How well do first-principles methods describe C4H8CuN2O6 (P21/c)?

Volume
- calculated, r²SCAN+U+rVV10: 10.27 Å³/atom
- calculated, r²SCAN+rVV10: 10.24 Å³/atom
- experiment: 10.68 Å³/atom (298 K, diffraction)